Computed values

Task: estimate the DFT (LDA) result for a sheet of SnCl5.
Answer: energy of formation -0.50 eV per atom

Task: estimate the PET-OMat-S (machine-learned potential) result for ZnAg (P4/mmm, No. 123) (remark: doubtful: it relaxed to a cell whose proportions differ from the given one's by over 8%).
Answer: elastic constant C11 96.19 GPa, elastic constant C12 76.74 GPa, elastic constant C13 86.05 GPa, elastic constant C33 82.83 GPa and elastic constant C44 54.50 GPa

Task: estimate the DFT (LDA) result for Cd₂SnSe₂Te (P3m1, No. 156) (pressure: 4.5 GPa).
Answer: theoretical band gap 0.00 eV

Task: estimate the DFT (PBEsol) result for Al₂Ga₃InN₆ (P3m1, No. 156) (biaxial ε_∥ = -2.4%, (0001) plane).
Answer: theoretical band gap 0.75 eV

Task: estimate the DFT (r2SCAN) result for MgGeZn₂O₄ (P3m1, No. 156) (in the MgCdZn₂O₄ lattice).
Answer: theoretical band gap 1.22 eV

Q: What does DFT (PBE) give for Al2NP (Pmc21)?
A: The bulk modulus is 122 GPa.

Q: What does rVV10 give for 4H-PbI₂ (P6₃mc, No. 186)?
A: The lattice constant a is 4.606 Å, the lattice constant c is 13.98 Å, the density is 5.960 g/cm³ and the mean distance to the nearest neighbour is 3.279 Å.
In experiments on it, a = 4.557, c = 13.958 Å (Cd(OH)Cl type (C27)). In experiments on PbI2 (hexagonal (brucite type), P-3m1), the density is 6.16 g/cm³.

Task: estimate the PW91 result for PtCo (Pm3̄m, No. 221) (in the CoTi lattice).
Answer: net moment 1.12 μB per atom
Experimentally, unstrained PtCo (tetragonal, P4/mmm) has a saturation moment per atom of 1.18 μB.

Task: estimate the DFT (PBE) result for In₃PAs₂ (P3m1, No. 156).
Answer: energy of formation -0.24 eV per atom

Q: What does revPBE+SOC give for In (Im-3m) (+2% uniaxial strain along [111], other dimensions held)?
A: The density of states within about 0.2 eV of the Fermi level is 0.477 states/eV per atom and the mean Fermi velocity is 14.20 10⁵ m/s.

Task: estimate the DFT (r2SCAN) result for wurtzite GaAs (P6₃mc, No. 186).
Answer: bulk modulus 73 GPa
As measured, GaAs (cubic, F-43m) has a bulk modulus of 75 GPa.

Q: What does rVV10 give for H2MgO2 (C2/m) (on the lattice of H2MnO2)?
A: The highest zone-centre vibration of the computed cell is 3648 cm⁻¹.

Q: What does DFT (PBE) give for NbN (Fm-3m)?
A: The volume is 10.7 Å³ per atom.
When it is measured, the volume is 10.57 Å³/atom (diffraction).

Task: estimate the GFN1-xTB (tight binding) result for NbW3SSe7 (P3m1) (+1% uniaxial strain along [1-100]).
Answer: density of states within about 0.4 eV of the Fermi level 0.292 states/eV per atom, energy relative to the unstrained cell 0.831 meV/atom and uniaxial stress, positive in tension 1.454 GPa

Q: What does HSE06@PBE give for AlBNP (P3m1, No. 156) (biaxial ε_∥ = +2%, (0001) plane)?
A: The theoretical smallest direct gap is 2.015 eV.

Task: estimate the GW (G0W0 from PBE) result for HgPbSe₂ (R3m, No. 160) (in the PbHgTe₂ lattice) (remark: doubtful: the gap is so narrow that the bands may be crossed or inverted).
Answer: theoretical smallest direct gap 0.510 eV

Q: What does DFT (PBE) give for HfZr2S6 (P-3m1) (at 2 GPa)?
A: The volume is 18.9 Å³ per atom.

Q: What does DFT (PBEsol) give for a sheet of GeSe (+3% biaxial strain in its plane)?
A: The theoretical band gap is 1.11 eV.

Task: estimate the PBE+U result for CaAg2CrF7 (Ima2).
Answer: net moment 0.27 μB per atom

Q: What does DFT (PBE) give for Li2LaSn (Fm-3m)?
A: The energy of formation is -0.50 eV per atom.

Task: estimate the MACE-MPA-0+D3(BJ) (machine-learned potential) result for Tl3BiCl6 (Fm-3m).
Answer: lowest optical phonon at the zone centre (negative if imaginary) -75.44 cm⁻¹

Task: estimate the r2SCANh result for AgHF₂ (R3̄m, No. 166).
Answer: theoretical band gap 2.92 eV

Task: estimate the DFT (PBEsol) result for rock-salt YSb (Fm3̄m, No. 225) (pressure: 2 GPa).
Answer: volume 27.8 Å³ per atom
Experiment gives YSb (Fm-3m) at ambient pressure a volume of 29.28 Å³/atom (diffraction).

Task: estimate the GLLB-SC result for an isolated sheet of GaInS₂ (in the InGaSe₂ lattice) (remark: doubtful).
Answer: hole mass (harmonic mean over directions) 2.451 m_e

Q: What does PW91 give for Si₂GeSn (R3m, No. 160) (applied [112̄0]–[0001] shear of +3%)?
A: The density of states within about 0.2 eV of the Fermi level is 0.051 states/eV per atom, the energy relative to the unstrained cell is 2.700 meV/atom and the shear stress is 1.136 GPa.

Q: What does DFT (PBEsol) give for InScAl₂N₄ (P2/m, No. 10) (+2.4% uniaxial deformation along [001], cell otherwise fixed) (remark: doubtful)?
A: The hole mass (harmonic mean over directions) is 0.724 m_e.

Task: estimate the DFT (PBE) result for TaNbRu5Co (Pmm2).
Answer: energy of formation -0.16 eV per atom

Q: What does rSCAN give for VTiGe₂Si₂ (C2, No. 5)?
A: The density of states within about 0.2 eV of the Fermi level is 0.344 states/eV per atom.

Task: estimate the rev-vdW-DF2 result for Sn₂ReMoS₈ (Pmm2, No. 25).
Answer: lattice constant a 3.320 Å, lattice constant b 11.95 Å, lattice constant c 6.268 Å, density 5.182 g/cm³, mean distance to the nearest neighbour 2.445 Å and shortest distance from Re to its first shell of neighbours 2.388 Å

Q: What does DFT (PBE) give for ScCsOS (Pmm2, No. 25)?
A: The theoretical smallest direct gap is 1.360 eV.

Task: estimate the DFT (PBE) result for Al₂CaCGe (P3m1, No. 156).
Answer: lattice constant a 3.852 Å

Task: estimate the DFT (PBE) result for Sr₂NI (R3̄m, No. 166) (in the Ba₂NI lattice) (remark: without LO-TO splitting).
Answer: top optical phonon 293 cm⁻¹